{"compound": "Ni4GeSi3", "space_group": "P21/m", "method": "DFT (LDA)", "density of states within about 0.4 eV of the Fermi level [states/eV per atom]": 0.285}
{"compound": "GeHf3O8", "space_group": "C2, no. 5", "system": "+1.12% shear strain between [001] and [010]", "method": "DFT-HSE06", "calculated band gap [eV]": 6.01}
{"compound": "Cd3Ag2Cu7", "space_group": "P-4m2", "method": "PET-OMat-S (machine-learned potential)", "formation energy [eV/atom]": 0.07}
{"compound": "MgHgS2", "space_group": "R3m, no. 160", "method": "DFT-r2SCAN", "calculated smallest direct gap [eV]": 1.129}
{"compound": "CuInSSe", "space_group": "R3m, no. 160", "method": "DFT-HSE06", "calculated band gap [eV]": 0.32, "experiment": "CuInSSe (alloy, I-42d): band gap = 1.2 eV"}
{"compound": "KCuVN2", "space_group": "P-4m2", "system": "-1.5% biaxial strain in the (001) plane", "method": "DFT (LDA)", "remark": "doubtful", "spin polarisation near the Fermi level [%]": -4.40, "largest spin moment on one atom [μB]": 0.093}
{"compound": "thortveitite-type In2Ge2O7", "system": "+2.4% uniaxial strain along [001], other dimensions held", "method": "DFT-PBEsol", "hole mass (harmonic mean over directions) [m_e]": 1.250, "energy relative to the unstrained cell [meV/atom]": 4.710, "uniaxial stress, positive in tension [GPa]": 4.801}
{"compound": "TiAl2", "space_group": "Cmmm, no. 65", "system": "+1.8% shear strain between [010] and [100]", "method": "DFT-PBE", "calculated band gap [eV]": 0.00}
{"compound": "Co3Pd5Ni2", "space_group": "P3m1", "system": "-1.5% uniaxial strain along [11-20]", "method": "SevenNet-l3i5 (machine-learned potential)", "volume [Å³/atom]": 13.3}
{"compound": "In3GaTeSe3", "space_group": "P3m1, no. 156", "system": "+1% uniaxial strain along [11-20]", "method": "PBE0", "calculated smallest direct gap [eV]": 1.572}
{"compound": "Mg7SSe6", "space_group": "Imm2, no. 44", "method": "PBE+D3(BJ)", "hole mass (harmonic mean over directions) [m_e]": 0.826}
{"compound": "Mn2CoAu", "space_group": "P4/mmm", "system": "+5.4% shear strain between [110] and [001]", "method": "DFT-PBE", "remark": "not the ground state", "net magnetic moment [μB/atom]": 2.22}
{"compound": "Cs2HgCl4", "space_group": "P21, no. 4", "system": "+1.6% biaxial strain in the (010) plane, other dimensions held", "method": "HSE06@PBE", "calculated smallest direct gap [eV]": 4.335}
{"compound": "Hf2VNbO8", "space_group": "Pmm2, no. 25", "method": "PBE+U", "net magnetic moment [μB/atom]": 0.17}
{"compound": "LaAlO3", "space_group": "Imma", "method": "vdW-DF", "calculated band gap [eV]": 3.79, "experiment": "LaAlO3 (perovskite): band gap = 5.6 eV (d-state bandgap)"}
{"compound": "NbAl", "space_group": "P4/mmm, no. 123", "method": "DFT-PBE", "volume [Å³/atom]": 16.8}